DFT results

monoclinic K2AuCuSe2 in C2/m, no. 12 | PBEsol | cell volume per atom 31 Å3/atom
rhombohedral gallium sesquioxide (Ga2O3) in R-3, no. 148, at a pressure of 6 GPa | PBEsol | wavenumber of the lowest-lying optical phonon at the Brillouin zone centre (negative if imaginary) 137.7 cm⁻¹ | average high-frequency dielectric constant 4.181 | directionally averaged long-wavelength refractive index 2.045 | optical anisotropy Δn (n_e − n_o) -0.097; vs experimental value: Ga2O3 (C2/m) at ambient pressure: refractive index = 1.84 (single crystal, at 980 nm, lower of two values); Ga2O3 (β, C2/m) at ambient pressure: electronic permittivity = 3.57
Li3PSSe3 in Cm | PET-OMat-S (machine-learned potential) | enthalpy of formation -0.8 eV atom⁻¹
trigonal Pd9CdIn2 in P-3m1, no. 164 | r2SCAN | N(E) within ~0.4 eV of E_F 0.781 states/eV per atom
cubic Li2AuBr in Fm-3m, no. 225 | PBEsol+SOC (remark: doubtful: the gap is so narrow that the bands may be crossed or inverted) | computed energy gap 0.1 eV
monoclinic Sc2InAlGaN5 in Cm, no. 8 | SCAN+rVV10 | m_h* (harmonic average over directions) 0.648 m_e
monoclinic Ba2ReH7 in Cm, no. 8, (001)-plane biaxial strain: -1.6% | r2SCAN | wavenumber of the lowest-lying optical phonon at the Brillouin zone centre (negative if imaginary) 76.19 cm⁻¹ | average high-frequency dielectric constant 4.197 | directionally averaged long-wavelength refractive index 2.049
tetragonal Hf3NbCN2 in I4mm, no. 107 | optB88-vdW | N(E) within ~0.2 eV of E_F 0.371 states/eV per atom
monoclinic Rb3TlIn4Se4 in Cm, no. 8 | AM05 (remark: doubtful: it includes the strain energy of another functional's geometry) | enthalpy of formation -0.7 eV atom⁻¹
rhombohedral ordered Sn0.25Ge0.75 in R-3m, no. 166, +2% axial strain in the [11-20] direction | r2SCAN | N(E) within ~0.2 eV of E_F 0.037 states/eV per atom | elastic strain energy 3.240 meV per atom | uniaxial normal stress (compression negative) 1.986 GPa
LuNiZn4 in P-6m2 | HSE06 | N(E) within ~0.2 eV of E_F 0.340 states/eV per atom
AgAsCO in P21/m | LDA | compression modulus 15 GPa
orthorhombic Sr2CuPdCl8 in Fmmm, no. 69 | r2SCAN (remark: not the ground state; doubtful) | m_h* (harmonic average over directions) 5.339 m_e
orthorhombic W2Cr3Si in Amm2, no. 38 | PBEsol | N(E) within ~0.2 eV of E_F 0.693 states/eV per atom | G_VRH 107.6 GPa | VRH Young's modulus 285.0 GPa | Poisson's ratio (Hill) 0.325 | longitudinal wave velocity of the polycrystalline aggregate 5.904 km s⁻¹ | transverse wave speed c_T in a polycrystalline solid 3.007 km s⁻¹
rhombohedral NbAu3 in R-3m, no. 166 | PET-OMat-S (machine-learned potential) | cell volume per atom 18 Å3/atom
tetragonal YSbO2F2 in P-4m2, no. 115 | PBEsol (remark: doubtful: two programs disagree under PBEsol) | optical constant k at λ = 193 nm 1.325
tetragonal La3Ga2 in I4/mmm, no. 139, (001)-plane biaxial strain: -3% | HSEsol (remark: doubtful: it relaxed to a cell whose proportions differ from the given one's by over 8%) | wavenumber of the lowest-lying optical phonon at the Brillouin zone centre (negative if imaginary) 47.59 cm⁻¹
Heusler MnCo2Ge, (001)-plane biaxial strain: -3% | PBEsol | computed energy gap 0.0 eV; vs experimental value: unstrained MnCo2Ge (L21 Heusler, Fm-3m): band gap = 0 eV (metallic, no gap)
hexagonal Hf4ZnGaC2 in P-6m2, no. 187 | rVV10 | enthalpy of formation -0.6 eV atom⁻¹
chalcopyrite zinc germanium diarsenide in I-42d, no. 122, uniaxial ε_[100] = -3%, ε_⊥ = 0 | HSE06 | computed direct band gap 1.136 eV | elastic strain energy 7.142 meV per atom | uniaxial normal stress (compression negative) -3.391 GPa; vs experimental value: unstrained ZnGeAs2 (I-42d): band gap = 1.15 eV
tetragonal SrTiPt in P4/nmm, no. 129 | PBEsol | N(E) within ~0.2 eV of E_F 1.002 states/eV per atom | G_VRH 26.04 GPa | VRH Young's modulus 67.69 GPa | elastic stiffness c11 124.1 GPa | elastic stiffness c12 46.44 GPa | elastic stiffness c13 39.98 GPa
orthorhombic InAl2P2As in Imm2, no. 44 | SCAN | computed energy gap 1.5 eV
tetragonal RhSn2 in I4/mcm, no. 140, (001)-plane biaxial strain: +1% | HISS (remark: without LO-TO splitting) | highest phonon wavenumber at q = 0 (without LO–TO splitting) 246 cm⁻¹
tetragonal Cr8Al3C in P422, no. 89 | PBEsol | compression modulus 199 GPa